Computed values

Calculations on ZrNiAl (P-62m) (-1.5% biaxial strain in the (0001) plane) with DFT (PBEsol) yield a strain normal to the (0001) plane of 2.690 %.

Calculations on Rb2GeF6 (P-3m1) with SCAN (remark: doubtful) yield a hole mass (harmonic mean over directions) of 9.023 m_e.

Calculations on ordered In0.25Al0.75P0.5As0.5 (Pmm2, no. 25) with DFT (PBE) yield a hole mass (harmonic mean over directions) of 0.250 m_e.

As measured, unstrained SnO2 (P42/mnm) has an electron mass of 0.3 m_e (density-of-states). With DFT (PBE), we obtain for tin(IV) oxide (SnO2) (I4/m, no. 87) (+1.6% strain applied along the [001] axis) a mean electron effective mass of 0.29 electron masses.

With DFT (PBE), we obtain for ScAl2N3 (Cmc21, no. 36) a lowest optical phonon at the zone centre (negative if imaginary) of 206.9 cm⁻¹, a mean electronic relative permittivity of 5.443 and a long-wavelength refractive index (mean over directions) of 2.333.

Calculations on Pb2TiSnO6 (P4/mmm, no. 123) with PW91 (remark: doubtful: it includes the strain energy of another functional's geometry) yield a formation energy of -1.82 eV per atom.

Experimentally, NiSb (P63/mmc) has a volume of 17.22 Å³/atom (diffraction). With DFT (PBEsol), we obtain for breithauptite (nickel monoantimonide) a volume of 16.8 Å³ per atom.

With DFT (PBE), we obtain for PbSnSSe (R3m, no. 160) (under 2 GPa) a volume of 26.3 Å³ per atom.

With DFT (PBEsol), we obtain for GeSi2C3 (P63mc, no. 186) a formation energy of -0.05 eV per atom.

In the lab, Pd2Si (P-62m) shows a Debye temperature of 337 K (calorimetric, low-temperature specific heat). Calculations on Pd2Si (I4/mmm) with DFT (PBE) yield an elastic Debye temperature of 293.7 K.

With PET-OMat-S (machine-learned potential), we obtain for ordered AlP0.25As0.25Sb0.5 (Pm, no. 6) a shear modulus (Hill average) of 35.16 GPa, a Young's modulus (Hill average) of 88.05 GPa, a Poisson's ratio (Hill average) of 0.252, a Vickers hardness (empirical estimate) of 5.309 GPa, a longitudinal speed of sound in a polycrystal of 5.376 km/s and a transverse speed of sound in a polycrystal of 3.094 km/s.

With DFT (PBEsol), we obtain for Co3Ni (P2/m) (+1% uniaxial strain along [001]) a density of states within about 0.2 eV of the Fermi level of 0.859 states/eV per atom, a spin polarisation near the Fermi level of -64.63 %, a largest spin moment on one atom of 1.653 μB, an energy relative to the unstrained cell of 1.261 meV/atom and a uniaxial stress, positive in tension of 3.902 GPa.

With DFT (PBEsol), we obtain for MgGa2GeN4 (Pmm2, no. 25) (-2% equibiaxial strain in (001)) a lattice constant a of 3.121 Å, a lattice constant b of 6.354 Å, a lattice constant c of 4.609 Å, a density of 5.313 g/cm³, a mean distance to the nearest neighbour of 1.877 Å and a shortest distance from N to its first shell of neighbours of 1.835 Å.

With GLLB-SC, we obtain for GaAlN2 (Cm) a theoretical band gap of 4.35 eV.

With r2SCAN meta-GGA, we obtain for disilver carbonate (Ag2CO3) (C2/m, no. 12) a mean electron effective mass of 0.51 electron masses.

Measurements on LaBO3 (Pnma) find a = 5.874, b = 5.109, c = 8.258 Å (296 K, diffraction, on the paper's own axes). Measurements on LaBO3 (high-temperature monoclinic, P21/m) at ambient pressure find a density of 5.12 g/cm³ (X-ray density). Calculations on lambda-lanthanum orthoborate (under 6 GPa) with DFT (PBEsol) yield a lattice constant a of 5.607 Å, a lattice constant b of 5.031 Å, a lattice constant c of 8.161 Å, a density of 5.705 g/cm³, a mean distance to the nearest neighbour of 1.577 Å and a shortest distance from B to its first shell of neighbours of 1.369 Å.